DFT results

DFT-LDA gives 3R-molybdenum(IV) sulfide (R3m) a volume of 16.8 Å³ per atom. Experiment gives it a volume of 17.68 Å³/atom (diffraction).